crystal & space group & system & lab value & method & remark & result \\
\hline
Al5Cu & Cmcm & - & - & optB86b-vdW & - & density 3.55 g/cm³; energy above competing phases 71 meV/atom; states at Fermi level 0.36 per eV per atom \\
Pb2ZrTiO6 & R3m & (11-23) surface & - & r²SCAN & - & surface energy 1.00 J/m2 \\
Co2As (dicobalt arsenide) & Amm2 & - & Co2As (P-62m): volume 12.40 Å³/atom (diffraction) & r²SCAN & - & volume 12.1 Å³/atom \\
Ba3LiSi3Zn2 & P-62m & - & - & r²SCAN+rVV10 & - & bulk modulus 42 GPa \\
AlMoSi & P3_112 & - & - & Meep, on r²SCAN & - & wire-grid extinction ratio at 365 nm 46.3 dB; wire-grid transmittance at 365 nm 58 % \\
PdBe2 & Fd-3m & - & - & GGA-PBEsol & - & shear modulus 65 GPa; Young's modulus 174 GPa \\
S2Se2VW & P-6m2 & - & - & r²SCAN+rVV10 & the magnetic order is undecided & net magnetic moment 0.17 μB/atom \\
NTaZr & P4/nmm & - & - & the bands' velocities (r²SCAN, with PBEsol's spin-orbit correction) & - & plasma energy in r2SCAN 5.08 eV \\
Cl6TlV (1 1 1) surface & C2/c & - & - & r²SCAN+rVV10 & - & surface energy 0.18 J/m2 \\
Ba3K2O15Ta2W2 & P-3m1 & temperature: 300 & - & r²SCAN & - & lattice thermal conductivity in its best direction at 300 K by the Boltzmann equation in r2SCAN 3.50 W/(m K); mean lattice thermal conductivity with one isotope of each element at 300 K by the Boltzmann equation in r2SCAN 3.07 W/(m K); share of the heat-carrying phonons' scattering that is by four-phonon collisions at 300 K by the Boltzmann equation in r2SCAN 7.0 %; free path beyond which half of the heat is carried at 300 K by the Boltzmann equation in r2SCAN 12.6 nm; lattice thermal conductivity along a at 300 K by the Boltzmann equation in r2SCAN 3.50 W/(m K); lattice thermal conductivity along b at 300 K by the Boltzmann equation in r2SCAN 3.50 W/(m K) \\
CaCoO6Ti2 & P4_2/nmc & - & - & r²SCAN+U & - & formation energy -2.97 eV/atom \\
delafossite copper(I) gallium oxide & - & temperature: 300 & - & Boltzmann equation in r²SCAN & - & mean width of the phonons, as a share of their frequency, at 300 K by the Boltzmann equation in r2SCAN 1.67 %; share of the lattice thermal conductivity that is tunnelling between modes at 300 K by the Boltzmann equation in r2SCAN 0.47 % \\
Al2O7Pd2 & C2/m & - & - & r²SCAN & - & formation energy -1.72 eV/atom \\
Ba9Mn7O20 & C2/c & - & - & r²SCAN & - & net magnetic moment 0.00 μB/atom \\
ScSe2 & Pnnm & - & - & r²SCAN & - & density 4.59 g/cm³; cohesive energy 4.61 eV/atom \\
Al4RhSi2Sr & P4/mmm & - & - & r²SCAN & - & volume 18.4 Å³/atom \\
OSc2Se2 & C2/m & temperature: 300, carriers: electrons, doping: 19 & - & phonons at Γ and the response to a field (r²SCAN+rVV10) & - & static permittivity, as AMSET was given it 19.5; polar phonon's effective energy 43 meV \\
Sc3GeO & Pm-3m & - & - & r²SCAN & - & formation energy -1.61 eV/atom \\
Na9O18RhSi6 & Pc & - & - & r²SCAN+rVV10 & - & bulk modulus 107 GPa \\
Al4CoMg & Pmma & - & - & GGA-PBEsol & - & phonon-limited resistivity at 300 K along the best direction 9.49 μΩ cm; ratio of the highest to the lowest resistivity by direction 2.52; phonon-limited resistivity at 77 K by Ziman's formula 1.66 μΩ cm; rise of the phonon-limited resistivity with temperature at 300 K 0.392 % per K; Drude lifetime of the electrons at 300 K 18.9 fs; plasma energy in PBEsol 4.10 eV \\
Ag2O9Pd3 & Immm & - & - & r²SCAN & - & volume 11.5 Å³/atom \\
Au4Nb & I4/m & - & - & r²SCAN & - & bulk modulus 168 GPa \\
CuIn2S4 & Fd-3m & - & - & r²SCAN & - & volume 20.8 Å³/atom \\
As3Bi6Sb4Y & R3 & - & - & r²SCAN+rVV10 & - & calculated band gap 0.47 eV \\